DFT results

As measured, SnS (orthorhombic (GeS-type, Pnma)) has a band gap of 1.16 eV (single crystal, 20 K, x-polarised optical absorption). When orthorhombic SnS (#36) is calculated with PBE0, the calculated VBM–CBM gap is 1.65 eV.
When monoclinic Ba4PI4Br (#12) (+1.6% biaxial strain parallel to (100), zero out-of-plane strain) is calculated with vdW-DF-cx, the calculated VBM–CBM gap is 2.04 eV.
When tetragonal Zn5InGe (#123) (using the Au5InGe cell parameters) is calculated with DFT-HSE06, the calculated VBM–CBM gap is 0.00 eV.
When InGaAlSb3 (Cmc21) is calculated with DFT-PBEsol, the calculated VBM–CBM gap is 0.23 eV.